Calculations on SnO (Pbcm) with GLLB-SC yield a computed band-gap energy of 2.80 eV. In the lab, SnO (P4/nmm) shows a band gap of 0.7 eV (indirect, optical absorption).
Calculations on ZnMnSr2O2S2 (P3m1) with TM yield a hole effective mass (harmonic mean over directions) of 0.751 m_0 and a largest local spin magnetic moment μ_spin of 4.269 μ_B.
Calculations on Sr2Fe2BiAsN (Cm) (1 + 1 superlattice) with MGGAC (remark: not the ground state; doubtful: the cells may be in different spin or electronic states, so their differences needn't come from the stated change) yield a density of states within about 0.4 eV of the Fermi energy of 0.673 states/eV per atom.
Calculations on Sn2Au2La (P4/nmm) with r2SCAN meta-GGA yield a density ρ of 10.43 g/cm3, an average distance from each atom to its closest neighbor of 2.866 Å, a lattice constant a of 4.681 Å, a unit-cell edge length c of 11.20 Å and a La–neighbour distance averaged over the 16 closest atoms of 3.607 Å.
With HSE06 hybrid DFT, we obtain for SrNa2SeS (P3m1) (1 + 1 superlattice) a volume of 26.2 Å3/atom.
Calculations on In2PdNiPt2Y2 (P3m1) (1 + 1 superlattice) with vdW-DF-C09 yield a density of states within about 0.4 eV of the Fermi energy of 0.572 states/eV per atom.
With DFT (PBEsol), we obtain for Pt2YB2C (I4/mmm) a density of states within about 0.4 eV of the Fermi energy of 0.324 states/eV per atom.
With HSEsol, we obtain for ordered Ta1.5Nb1.5Te (R-3) (2 + 2 superlattice) a computed band-gap energy of 0.00 eV.
With r2SCAN meta-GGA, we obtain for a free-standing 2D crystal of Ga2Mn2Se5 (remark: not the ground state; doubtful: it includes the strain energy of another functional's geometry) a formation enthalpy of -0.79 eV atom⁻¹.
With PET-MAD-S 1.6 (machine-learned potential), we obtain for AlMo2Nb (P4/mmm) an incompressibility of 174 GPa.
With GW (G0W0 from HSE06), we obtain for InN (P42/mnm) a median optical transition energy of 5.244 eV.
With LDA (VWN), we obtain for NbVTe4 (P-3m1) (1 + 1 superlattice) a density of states within about 0.4 eV of the Fermi energy of 0.772 states/eV per atom, a spin polarization ratio near the Fermi energy of 10.59 % and a largest local spin magnetic moment μ_spin of 0.677 μ_B.
Calculations on hexagonal close-packed Sn with PET-OMAD-S (machine-learned potential) yield a volume of 26.3 Å3/atom. When Sn (I41/amd) is measured, the volume is 27.06 Å³/atom (298 K, diffraction).
Calculations on Sr3MgSe2S2 (P4mm) (2 + 2 superlattice) with r2SCAN meta-GGA yield an electron band mass of 0.42 m_0.
With HSE06 hybrid DFT, we obtain for NbZrCN (Pmma) a computed band-gap energy of 0.00 eV.
With DFT (PBEsol), we obtain for InAg3Mg2 (P-3m1) a formation enthalpy of -0.21 eV atom⁻¹.